First-principles data

Crystal	Symmetry	Case	Functional	Remark	Average volume per atom [Å³ per atom]	measured
trigonal Sr₃TiAl₂O₉	P-3m1	uniaxial strain ∥ [0001]: +1%	CHGNet 0.3.0 (machine-learned potential)	-	11.6	-
NaVCoP2	I-4m2	-	MACE-MPA-0 (machine-learned potential)	-	15.0	-
Hf2VS2Se4	Cm	+1% biaxial strain in the (001) plane	rev-vdW-DF2	-	22.5	-
orthorhombic CdMg₂ZnTe₄	Pmm2	-	DFT-HSE06	-	32.8	-
In4Al3As4P3	R3m	at 3 GPa	DFT-r2SCAN	-	23.9	-
orthorhombic La₄Pd₃Li	Pmm2	-	DFT-PBEsol	-	25.1	-
tetragonal Ni₅PbSi	P4/mmm	-	SevenNet-l3i5 (machine-learned potential)	-	13.2	-
HfRh	P4/mmm	-	optB88-vdW	-	17.5	HfRh (Pm-3m): volume 16.80 Å³/atom (diffraction)
tetragonal In₃PAs₂	I-4m2	-	DFT-PBEsol	-	27.3	-
cubic FeCo₂Ga	Fm-3m	biaxially strained by -0.8% in the (001) plane	DFT-r2SCAN	-	11.3	unstrained FeCo2Ga (Fm-3m): volume 11.80 Å³/atom (diffraction)
tetragonal Ir₄Zn₅	I4/mmm	-	DFT-r2SCAN	-	14.0	-
rhombohedral YAlCO	R-3m	uniaxial strain ∥ [11-20]: -2.4%	DFT-PBEsol	-	13.0	-
V2CrMn	Fm-3m	-	DFT-HSE06	-	11.7	-
cubic TiMnIrRu	P-43m	-	PET-OMat-S (machine-learned potential)	-	14.4	-
tetragonal Ba₂Y₂Si₂O	I4/mmm	-	MACE-MPA-0+D3(BJ) (machine-learned potential)	-	26.6	-
CaCl2	Pnma	-	r²SCAN+rVV10+SOC	doubtful: it relaxed to a cell whose proportions differ from the given one's by over 8%	27.9	CaCl2 (Pnnm): volume 28.09 Å³/atom (diffraction)